Computed values

With HSE06@PBE, we obtain for beta-Lu2O7Si2 a calculated VBM–CBM gap of 6.62 eV. When it is measured, the optical gap is 7.15 eV (10 K, exciton peak in synchrotron VUV luminescence excitation).